Experimentally, SbCl5 (P21/c) has a volume of 27.27 Å³/atom (diffraction). According to rVV10, antimony pentachloride (SbCl₅) (P2₁/c) has an atomic volume of 27.0 Å3/atom.
According to hybrid DFT (HSE06), Au4Ag2Cd3 (C2/m) has an atomic volume of 18.8 Å3/atom.
At the GLLB-SC level, C₄Si₃ (C2/m) (under +4.5% shear between [100] and [010]) shows a calculated VBM–CBM gap of 1.02 eV.
Experiment gives unstrained MnS2 (Pa-3) a band gap of 2.0 eV (approximate value quoted from Zhou et al.). At the hybrid DFT (HSE06) level, manganese disulfide (MnS₂) (P-3m1) ((0001)-plane biaxial strain: +3.6%, cell clamped out of plane) shows a calculated VBM–CBM gap of 0.00 eV.
According to G0W0+BSE, C₃H₅NTe₂ (P-1) (external pressure of 1 GPa) has an exciton binding energy (lowest direct state) of 0.907 eV, a first bright exciton energy EX of 3.217 eV and a refractive index n at 589 nm with electron-hole interaction of 2.238.
According to hybrid DFT (HSE06), Cl₆CsNaRbY (F-43m) (-0.8% biaxial strain parallel to (001)) has a calculated smallest direct gap of 6.546 eV.
According to WC, V2N (P42/mnm) has a density of states within about 0.2 eV of the Fermi energy of 0.887 states/eV per atom.
At the SevenNet-l3i5 (machine-learned potential) level, Cd₄CsO₂Rb₃Te₄ (P1) shows an atomic volume of 33.3 Å3/atom.
At the HLE17 level, 1T-HfSe2 (P-3m1) shows an electron effective mass of 0.56 m0.
According to PBEsol+SOC, Cd₃MnS₃Se (Amm2) (+2% biaxial strain parallel to (001)) has a maximum local spin moment of 4.264 μ_B and a largest magnitude of the atomic orbital moment μL of 0.003 μ_B.
At the DFT-PBEsol level, Ta2MoWCo8 (P-4m2) shows an atomic volume of 12.0 Å3/atom.
According to PBEsol+DMFT, C₄SiTi₂W (P3m1) has a maximum long-time d-shell magnetic moment in the paramagnetic phase of 0.072 μ_B, a largest instantaneous d-shell moment m_inst of 1.479 μ_B and a quasiparticle mass enhancement of 1.036.